First-principles data

Experimentally, unstrained SrTiO3 (cubic perovskite, Pm-3m) has a highest zone-centre phonon of 544 cm⁻¹ (single crystal, 300 K, infrared ellipsometry). GGA-PBE gives tetragonal strontium titanate (I4/mcm, no. 140) (-3.6% biaxial strain in the (001) plane) (remark: without LO-TO splitting) a highest zone-center phonon frequency of 833 cm-1.
rev-vdW-DF2 predicts that ordered GeS0.25Se0.75 (Pm, no. 6) (-1% biaxial strain in the (001) plane) has a mean electron effective mass of 0.23 m_e.
GGA-PBEsol gives La2Al3In (Pmm2) (-2% biaxial strain in the (001) plane) a volume of 23.7 Å³/atom.
SevenNet-0 (machine-learned potential) gives KPdIn (F-43m) (remark: without LO-TO splitting) a highest zone-center phonon frequency of 147 cm-1.
LAK predicts that HfZr2TiO8 (Amm2, no. 38) has a calculated smallest direct gap of 3.389 eV.
rev-vdW-DF2 predicts that SnMgO2 (Cmc21, no. 36) (at 1 GPa) has a hole mass (harmonic mean over directions) of 0.852 m_e.
GGA-PBE gives Na3VP2Cl2 (Fmm2, no. 42) a volume of 28.8 Å³/atom.
GGA-PBE gives ordered Hf0.2Zr0.8O2 (I4/mmm, no. 139) (-2.25% biaxial strain in the (001) plane, other dimensions held) a calculated band gap of 3.23 eV.
GGA-PBE gives a freestanding sheet of ReSeTe a lowest optical phonon at the zone centre (negative if imaginary) of 99.18 cm⁻¹.
PBE+U gives CdNi4O7 (C2/c, no. 15) a largest spin moment on one atom of 2.000 μB.
GGA-PBEsol gives CoNi3Si8 (Pm-3m, no. 221) a lattice constant a of 5.356 Å, a density of 4.969 g/cm³, a mean distance to the nearest neighbour of 2.308 Å, a shortest distance from Co to its first shell of neighbours of 2.302 Å and a longest distance from Co to its first shell of neighbours of 2.302 Å.
MACE-MPA-0 (machine-learned potential) predicts that La2MnTiS6 (Fm-3m) has a lowest optical phonon at the zone centre (negative if imaginary) of -151.8 cm⁻¹.
GGA-PBEsol predicts that a sheet of WS2 has a density of states within about 0.2 eV of the Fermi level of 0.239 states/eV per atom.
GGA-PBE gives half-Heusler ZrPdSn (+1.5% biaxial strain in the (111) plane) an energy relative to the unstrained cell of 6.528 meV/atom and a mean in-plane stress, positive in tension of 3.139 GPa.
GGA-PBE gives BaCuGaP2 (I-4m2, no. 119) (+3.38% shear strain between [100] and [001]) a mean distance to the nearest neighbour of 2.620 Å, a shortest distance from Ga to its first shell of neighbours of 2.422 Å and a longest distance from Ga to its first shell of neighbours of 2.499 Å.
r²SCAN predicts that hessite (silver telluride) (+1.5% biaxial strain in the (001) plane, other dimensions held) has a density of states within about 0.4 eV of the Fermi level of 0.139 states/eV per atom, an energy relative to the unstrained cell of 3.878 meV/atom and a mean in-plane stress, positive in tension of 1.708 GPa.